First-principles data

Q: What does r²SCAN give for VNi2Ba5O10 (space group I4/mmm)?
A: The magnetic moment is 0.2 μB/atom.

Q: What does CAM-B3LYP give for CrLiCs2H6 (space group P-3m1)?
A: The magnetic moment is 0.3 μB/atom.

Task: estimate the r²SCAN result for ZnCoZrSc (space group P4mm).
Answer: magnetic moment 0.2 μB/atom

Task: estimate the PBEsol+SOC result for AlFeHf2 (space group P4/mmm) (FM configuration).
Answer: magnetic moment 0.2 μB/atom

Q: What does r2SCAN+rVV10 give for NiTlF3 (space group Pm-3m) (constrained to the TlPdF3 lattice)?
A: The magnetic moment is 0.4 μB/atom.
Measurements on unstrained NiTlF3 (6H, P63/mmc) find a saturation moment per atom of 0.084 μB (77 K).

Task: estimate the PBEsol result for NiPdPtFe5 (space group Amm2).
Answer: magnetic moment 1.8 μB/atom

Task: estimate the PBEsol result for Co2FeSe4 (space group C2/m).
Answer: magnetic moment 0.2 μB/atom

Task: estimate the r²SCAN result for RuBaO4 (space group I41/amd) (constrained to the CaRuO4 lattice).
Answer: magnetic moment 0.0 μB/atom

Task: estimate the HSE06 result for AlFe7 (space group I4/mmm) ((001) plane strained biaxially by +3.6%, remaining dimensions unchanged).
Answer: magnetic moment 2.4 μB/atom

Q: What does HSEsol give for tetragonal strontium nickel tungstate (-2% [001] uniaxial strain)?
A: The magnetic moment is 0.2 μB/atom.

Q: What does r²SCAN give for In3V2O9 (space group P21)?
A: The magnetic moment is 0.1 μB/atom.

Task: estimate the PBEsol+U+SOC result for UYO4 (space group P4/mmm) (ε_biax = +0.8% in the (001) plane).
Answer: magnetic moment 0.1 μB/atom

Task: estimate the r2SCAN-L result for PtCo (space group Pmma) (at 20 GPa).
Answer: magnetic moment 1.1 μB/atom
As measured, PtCo (tetragonal, P4/mmm) at ambient pressure has a saturation moment per atom of 1.18 μB (low temperature).

Q: What does HISS give for UAsS (space group I4/mmm)?
A: The magnetic moment is 0.9 μB/atom.
Measurements on UAsS (P4/nmm) find a saturation moment per atom of 0.39 μB (4.2 K, spontaneous moment from easy-axis magnetisation).

Task: estimate the PBEsol result for AuNi2Pd9 (space group P4/mmm).
Answer: magnetic moment 0.3 μB/atom

Q: What does HSE06 give for NiCa2O3F (space group P4/nmm)?
A: The magnetic moment is 0.1 μB/atom.